Calculated properties

- L21 HfNi$_{2}$Ga: DFT (PBEsol) mean atomic volume 13.5 Å³ per atom [experimental value: volume 13.81 Å³/atom (diffraction)]
- SrMgGa$_{4}$ [P6/mmm, #191]: DFT (PBEsol) mean atomic volume 21.1 Å³ per atom
- Ga2PAs [R-3m]: DFT (PBEsol) mean atomic volume 21.6 Å³ per atom
- Ag$_{4}$Zn$_{2}$SnSiO$_{8}$ [P1, #1]: DFT (PBEsol) mean atomic volume 13.6 Å³ per atom
- Zn$_{2}$Cd$_{4}$S$_{5}$Se [P1, #1]: r2SCAN+D3(BJ)-ATM mean atomic volume 23.5 Å³ per atom
- V$_{5}$Ge [Cmmm, #65]: DFT (PBEsol) mean atomic volume 13.0 Å³ per atom
- GaTaO$_{4}$ [C2/m, #12]: SOGGA mean atomic volume 12.5 Å³ per atom
- Y$_{3}$LuCu$_{4}$C$_{4}$ [I$\bar{4}$2m, #121]: hybrid DFT (HSE06) mean atomic volume 15.7 Å³ per atom
- Bi$_{2}$AsS$_{2}$ [C2/m, #12]: PET-OMat-S (machine-learned potential) mean atomic volume 26.9 Å³ per atom
- Sr2Ir3Rh [R-3m]: DFT (r2SCAN) mean atomic volume 19.1 Å³ per atom
- BaIr2BAs [I4mm]: PET-OMAD-S (machine-learned potential) mean atomic volume 19.0 Å³ per atom
- Ca$_{4}$MgIn$_{3}$ [R$\bar{3}$m, #166]: PET-OMat-S (machine-learned potential) mean atomic volume 29.1 Å³ per atom
- ThRuSi$_{3}$ [I4mm, #107]: DFT (r2SCAN) mean atomic volume 17.7 Å³ per atom
- ZnAg$_{4}$ [Immm, #71]: DFT (r2SCAN) mean atomic volume 16.7 Å³ per atom
- Zn2Hg2SeTe2S [P1]: SevenNet-l3i5+D3(BJ) (machine-learned potential) mean atomic volume 27.5 Å³ per atom
- rutile VO2 [P42/mnm]: DFT (PBEsol) mean atomic volume 9.6 Å³ per atom [experimental value: volume 9.77 Å³/atom (diffraction)]
- IrZn$_{8}$ [I4/mmm, #139]: DFT (PBEsol) mean atomic volume 13.7 Å³ per atom
- Hf$_{2}$ZrTi$_{2}$S$_{10}$ [C2/m, #12]: rev-vdW-DF2 mean atomic volume 20.8 Å³ per atom
- Ca4Mg2CoRh3 [C2]: hybrid DFT (HSE06) (remark: doubtful) mean atomic volume 22.0 Å³ per atom
- CaAgAuGeS4 [C2]: PET-OMAD-S (machine-learned potential) mean atomic volume 21.8 Å³ per atom
- BeZn$_{3}$S$_{4}$ [P$\bar{4}$3m, #215]: AM05+U mean atomic volume 17.4 Å³ per atom
- CsRb3Pt2Bi4 [Amm2]: DFT (r2SCAN) mean atomic volume 38.9 Å³ per atom
- AgBC$_{4}$N$_{4}$ [P$\bar{4}$3m, #215]: DFT (r2SCAN) mean atomic volume 18.9 Å³ per atom
- MgAuBiTe$_{3}$ [P2$_{1}$/m, #11]: DFT (r2SCAN) mean atomic volume 30.2 Å³ per atom
- Ti$_{2}$TaGe$_{2}$ [P4/mbm, #127]: DFT (PBEsol) mean atomic volume 15.7 Å³ per atom
- Y$_{2}$CoNi$_{3}$Si$_{2}$Ge$_{2}$ [I2$_{1}$2$_{1}$2$_{1}$, #24]: DFT (r2SCAN) mean atomic volume 15.2 Å³ per atom
- ordered Ta$_{0.75}$Nb$_{0.25}$Zn$_{3}$ [P$\bar{6}$m2, #187]: hybrid DFT (HSE06) mean atomic volume 16.0 Å³ per atom
- Sr$_{2}$CuO$_{3}$ [Immm, #71]: DFT (r2SCAN) mean atomic volume 14.5 Å³ per atom [experimental value: volume 14.54 Å³/atom (diffraction)]
- ThNCl [P4/nmm]: PET-MAD-S 1.6 (machine-learned potential) mean atomic volume 19.5 Å³ per atom
- Er$_{2}$Ru$_{3}$AuSn$_{2}$ [P$\bar{4}$m2, #115]: DFT (PBEsol) mean atomic volume 17.8 Å³ per atom
- MgHfSb [Fmmm, #69]: DFT (r2SCAN) mean atomic volume 23.0 Å³ per atom
- CoNiB$_{2}$ [Pmc2$_{1}$, #26]: PET-OMat-S (machine-learned potential) mean atomic volume 7.9 Å³ per atom